ordered In₀.₆Al₀.₄As₀.₂Sb₀.₈ (R3m, rhombohedral), -1.5% isotropic strain within the (0001) plane / r2SCAN+D4 / ΔE vs. the undeformed cell: 4.941 meV per atom / mean in-plane stress σ∥ (positive = tensile): -1.735 GPa
nickel disilicide (I4/mcm, tetragonal), lattice fixed to that of NiAl₂ / GGA-PBEsol / calculated Eg: 0.0 eV
Pb₃La₄SiO₄ (I4mm, tetragonal) / MACE-MPA-0 (machine-learned potential) / V/N: 23 A^3/atom
potassium dichloroargentate (P4̄m2, tetragonal) / r²SCAN (remark: doubtful) / calculated Eg^dir: 2.220 eV
AlBP₂ (P3m1, trigonal), [112̄0] axis strained uniaxially by +1% / GGA-PBEsol / calculated Eg^dir: 1.136 eV
BiSO₃F (P2₁/m, monoclinic) / GGA-PBEsol (remark: without LO-TO splitting) / highest-frequency Γ mode without LO–TO splitting: 948 cm⁻¹
Mg2Be3S2Se3 (R3m) / PET-OMAD-S (machine-learned potential) / VRH shear modulus G: 26.57 GPa / E_VRH: 70.20 GPa / C11: 109.2 GPa / C12: 42.11 GPa / C13: 35.86 GPa / C33: 146.0 GPa
Mn₄Ca₂N₂AsP (Amm2, orthorhombic) / r²SCAN (remark: not the ground state; doubtful) / V/N: 14 A^3/atom
ordered Mg₀.₅Cd₀.₅SiP₂ (I4̄, tetragonal) / PET-OMat-S (machine-learned potential) / Debye temperature from elastic wave velocities: 408.6 K
CuKTe (P6₃/mmc, hexagonal) / HSE / calculated Eg: 1.7 eV
GaAgNiLa (R3m, rhombohedral), lattice fixed to that of LaNiCuGa / r²SCAN / density of states N(E) averaged over approximately EF ± 0.2 eV: 0.662 states/eV per atom / ⟨vF⟩: 3.992 10⁵ m/s
VZrO₄ (Pc, monoclinic) / r²SCAN / V/N: 11 A^3/atom
La₄TeSe₃Cl₄ (Fmm2, orthorhombic) / HSE06+D3(BJ) (remark: doubtful: it relaxed to a cell whose proportions differ from the given one's by over 8%) / orientationally averaged effective hole mass (harmonic average): 0.692 m₀ / maximum zone-centre phonon frequency ω_max of the modelled cell: 214.1 cm⁻¹ / formation energy referenced to the Pmmn phases of LaSeCl and LaTeCl: 18.36 meV per atom
CdB₂TiO₆ (R3̄, rhombohedral) / LDA+U / mean clamped-ion dielectric constant: 4.579 / polarization-averaged long-wavelength refractive index: 2.140 / linear birefringence (e-ray index minus o-ray index): -0.189
SnCu₂Cl₆ (R3, rhombohedral) / rVV10 / effective mass of electrons: 0.30 m₀
iron tetrachloride (Cmmm, orthorhombic) / r2SCANh / magnetization M: 0.0 Bohr magnetons per atom
MgZn4O5 (I4/m) / SevenNet-l3i5 (machine-learned potential) / lowest zone-centre optic mode frequency (negative when imaginary): 133.9 cm⁻¹
ordered PbCdS₁.₅Te₀.₅ (Pm, monoclinic) / HSE / V/N: 31 A^3/atom
ordered Rb₀.₅K₁.₅TlI₃ (C2, monoclinic) / r²SCAN / density ρ: 4.189 g/cc / mean nearest-neighbour distance: 3.523 Å / a-axis lattice constant: 8.730 Å / lattice constant b: 15.15 Å / cell length c: 8.726 Å / conventional-cell β: 109.4 degrees
GaInZnS₄ (I4̄, tetragonal), lattice fixed to that of ZnInGaSe₄ / HSE / calculated Eg^dir: 2.378 eV
InCu₂Ni (P4/mmm, tetragonal) / GGA-PBEsol / lowest zone-centre optic mode frequency (negative when imaginary): 122.4 cm⁻¹ / phonon contribution to the basal-plane electrical resistivity at 300 K: 6.958 micro-ohm cm / c-axis electron-phonon resistivity at 300 K: 9.435 micro-ohm cm / electron-phonon coupling strength λ: 0.248 / electron MFP at 300 K: 11.27 nm
fluorite ceria, [001] axis strained uniaxially by +1.5% / WC / calculated Eg^dir: 1.943 eV [expt.: unstrained CeO2 (cubic fluorite, Fm-3m): smallest direct gap 3.27 eV (powder, UV-vis absorption)]
AlBAs2 (P-4m2) / HSE / V/N: 18 A^3/atom
Nb3Ru2Mo2 (R-3m) / r²SCAN / phonon contribution to the basal-plane electrical resistivity at 300 K: 38.11 micro-ohm cm / c-axis electron-phonon resistivity at 300 K: 48.56 micro-ohm cm / electron-phonon coupling strength λ: 0.943 / electron MFP at 300 K: 2.868 nm
ScIn4N5 (I4/m) / r²SCAN / effective mass of electrons: 0.15 m₀
Au5Ag (P-62m), +0.75% shear strain between [0001] and [11-20] / GGA-PBEsol / lowest zone-centre optic mode frequency (negative when imaginary): 47.76 cm⁻¹
Pb₂Rh (I4/mcm, tetragonal), lattice fixed to that of RhSn₂ / HSE / density of states N(E) averaged over approximately EF ± 0.2 eV: 0.339 states/eV per atom
Ta2NbWMo2 (Cmmm) / r2SCAN+SOC / E_f: -0.1 eV/atom
Y3Al4Ge2 (P-62m) / r²SCAN / phonon contribution to the basal-plane electrical resistivity at 300 K: 147.1 micro-ohm cm / c-axis electron-phonon resistivity at 300 K: 54.51 micro-ohm cm / electron-phonon coupling strength λ: 0.455 / electron MFP at 300 K: 4.168 nm
PtCaSiGe₂ (I4mm, tetragonal) / PET-OMat-S (machine-learned potential) / lowest zone-centre optic mode frequency (negative when imaginary): 96.20 cm⁻¹
CsGaTe2 (C2/c) / GGA-PBEsol (remark: without LO-TO splitting) / highest-frequency Γ mode without LO–TO splitting: 228 cm⁻¹
Zn₂Cd₂Mg₂TeSe₅ (Pm, monoclinic) / r²SCAN / E_f: -0.9 eV/atom